DFT results

r2SCAN predicts that MnRh3B2C2 (P-6m2) (+1.2% [0001] uniaxial strain) has a N(E) within ~0.2 eV of E_F of 0.269 states/eV per atom.

PBEsol predicts that Si7C (Cm) has a N(E) within ~0.2 eV of E_F of 0.108 states/eV per atom.

PBEsol gives lead ferrotantalate (Pmm2) (under 1.5 GPa) a N(E) within ~0.2 eV of E_F of 0.209 states/eV per atom, a spin polarization near E_F of -60.37 % and a highest spin magnetic moment among all atomic sites of 3.905 μB. When Pb2FeTaO6 (alloy, R3m) at ambient pressure is measured, the ordered moment is 3.08 μB (for Fe, 10 K, neutron powder diffraction).

PBE gives WVO4 (Cmmm) a N(E) within ~0.2 eV of E_F of 0.442 states/eV per atom, a spin polarization near E_F of 60.08 % and a highest spin magnetic moment among all atomic sites of 1.681 μB.

LDA gives Rb2WCl6 (Fm-3m) (in the Cs2WCl6 lattice) a N(E) within ~0.2 eV of E_F of 1.247 states/eV per atom.

PBE gives NiRu (Pmm2) a N(E) within ~0.2 eV of E_F of 1.245 states/eV per atom.

r2SCAN predicts that SnCuO2 (P4mm) has a N(E) within ~0.2 eV of E_F of 0.354 states/eV per atom and a mean Fermi velocity ⟨v_F⟩ of 3.896 10⁵ m/s.

rev-vdW-DF2 gives MoCo2 (Fd-3m) (+2.4% biaxial strain in the (001) plane) a N(E) within ~0.2 eV of E_F of 1.713 states/eV per atom, a spin polarization near E_F of -21.67 % and a highest spin magnetic moment among all atomic sites of 0.613 μB.

LAK predicts that KInOSe (Pmm2) (+1.2% [100] uniaxial strain) has a N(E) within ~0.2 eV of E_F of 0.058 states/eV per atom.

PBE+D3(BJ) gives SnWN2Se2 (P4mm) a N(E) within ~0.2 eV of E_F of 0.410 states/eV per atom.

LDA predicts that Pt2Ge (P6_3/mmc) (under 20 GPa) has a N(E) within ~0.2 eV of E_F of 0.603 states/eV per atom.

LDA predicts that PbSi3 (P-4m2) has a N(E) within ~0.2 eV of E_F of 0.068 states/eV per atom.

LAK predicts that Ru2HgSi (P4/mmm) has a N(E) within ~0.2 eV of E_F of 0.953 states/eV per atom and a mean Fermi velocity ⟨v_F⟩ of 3.437 10⁵ m/s.

PBE gives NbGa3 (I4/mmm) a N(E) within ~0.2 eV of E_F of 0.164 states/eV per atom and a mean Fermi velocity ⟨v_F⟩ of 3.386 10⁵ m/s.

LAK predicts that LaVO2S (P4/mmm) (remark: not the ground state) has a N(E) within ~0.2 eV of E_F of 0.331 states/eV per atom, a spin polarization near E_F of 86.39 % and a highest spin magnetic moment among all atomic sites of 1.696 μB.

r2SCAN gives rutile molybdenum(IV) oxide (P4_2/mnm) (remark: doubtful) a N(E) within ~0.2 eV of E_F of 0.192 states/eV per atom.

PBEsol predicts that MnRu3 (P63/mmc) has a N(E) within ~0.2 eV of E_F of 0.931 states/eV per atom.

r2SCAN predicts that tantalum monophosphide (P-6m2) has a N(E) within ~0.2 eV of E_F of 0.147 states/eV per atom.

r2SCAN predicts that LaAuSn (P6_3mc) (in the LaAuGe lattice) (remark: doubtful) has a N(E) within ~0.2 eV of E_F of 0.264 states/eV per atom.

PBE predicts that IrNi3Ge2Si2 (Pm) (+3% biaxial strain in the (100) plane) has a N(E) within ~0.2 eV of E_F of 0.360 states/eV per atom, a strain energy of 14.64 meV/atom and an average of the two in-plane principal stresses (tension taken as positive) of 5.625 GPa.

PBE gives TaTiSi2 (Cmmm) a N(E) within ~0.2 eV of E_F of 0.551 states/eV per atom.

PBEsol gives indium(III) antimonide (P4/mmm) (under 1 GPa) a N(E) within ~0.2 eV of E_F of 0.521 states/eV per atom and a mean Fermi velocity ⟨v_F⟩ of 11.02 10⁵ m/s.

PBEsol gives Fe2Co4CdSi (R-3m) (remark: doubtful) a N(E) within ~0.2 eV of E_F of 0.358 states/eV per atom and a spin polarization near E_F of 27.04 %.

LDA gives NbWS4 (P-6m2) (+1.5% biaxial strain in the (0001) plane) a N(E) within ~0.2 eV of E_F of 0.444 states/eV per atom.